First-principles data

| Formula | Space group | Theory | Volume [Å³/atom] | lab value |
|---|---|---|---|---|
| chalcopyrite copper indium ditelluride | - | DFT-LDA | 28.4 | volume 29.33 Å³/atom (diffraction) |
| Ta₂RuPt | I4/mmm, tetragonal | AM05 | 15.6 | - |